As8 Ni3 Pt1 (R-3)
functional: PBEsol
atomic volume: 16.1 Å³ per atom

Mg1 Se2 Sn1 (P-3m1)
functional: vdW-DF3-opt2
atomic volume: 24.2 Å³ per atom

Rb2KAu3Bi2 (R-3m), at 3 GPa
functional: PBEsol
atomic volume: 28.7 Å³ per atom

Au3Cu (P4/mmm)
functional: EAM (force field)
atomic volume: 15.7 Å³ per atom
lab value: Au3Cu (Pm-3m): volume = 15.76 Å³/atom (diffraction)

Ge2 Si1 Sn3 (I-4m2)
functional: PBEsol
atomic volume: 28.0 Å³ per atom

K1 O1 Tl1 (R-3m)
functional: r2SCAN+rVV10
atomic volume: 22.5 Å³ per atom
lab value: K1 O1 Tl1 (C2/m): volume = 23.41 Å³/atom (diffraction)

Sc2Ti3N4 (P-3m1)
functional: r²SCAN
atomic volume: 11.2 Å³ per atom

tetragonal ZrO2, uniaxial strain ε = +1% along [001]
functional: LDA
atomic volume: 10.9 Å³ per atom
lab value: unstrained ZrO2 (P42/nmc): volume = 11.16 Å³/atom (diffraction)

Al2 Pd1 (Fm-3m), ε_biax = +2.4% in the (001) plane
functional: r²SCAN
atomic volume: 17.5 Å³ per atom

Al1 Ga1 In1 N3 (P3m1), pressurized to 2.5 GPa
functional: r²SCAN
atomic volume: 12.3 Å³ per atom

Ni1 Pd1 V4 (Cmmm), ε_biax = +1.5% in the (001) plane
functional: HSE06
atomic volume: 12.9 Å³ per atom

PbMgSSe (P-4m2)
functional: PBEsol
atomic volume: 30.0 Å³ per atom

Ti2NiPdGa2 (P-6m2), at 12 GPa
functional: HSE06
atomic volume: 13.4 Å³ per atom

Ag1 Ni2 Pd1 Sn2 (Cmmm)
functional: PBEsol
atomic volume: 17.5 Å³ per atom

perovskite CaTiO3 (Pnma)
functional: Hartree-Fock
atomic volume: 11.2 Å³ per atom
lab value: volume = 11.18 Å³/atom (diffraction)

ordered Ru2Ge0.5Si0.5 (P4/mmm)
functional: r2SCAN+SOC
atomic volume: 15.1 Å³ per atom

Pd3Cd (R-3m)
functional: PET-MAD-S 1.6 (machine-learned potential)
atomic volume: 15.8 Å³ per atom

As2 Cu1 Sn1 (I-42d)
functional: MACE-MPA-0 (machine-learned potential)
atomic volume: 24.8 Å³ per atom

Au2CuAl (P4/mmm)
functional: PBEsol
atomic volume: 14.9 Å³ per atom

In1 Pd1 (Pm-3m)
functional: HSE06
atomic volume: 17.5 Å³ per atom

Ag1 Br12 Ta2 (P-1)
functional: rVV10
atomic volume: 29.9 Å³ per atom

Ag1 Ba1 Sb1 Sn1 (Cmcm)
functional: PBEsol
atomic volume: 28.9 Å³ per atom

SnSeS4 (P2/m), at 8 GPa
functional: LDA
atomic volume: 18.2 Å³ per atom

Al1 As2 Ga5 P4 (P3m1)
functional: WC
atomic volume: 21.6 Å³ per atom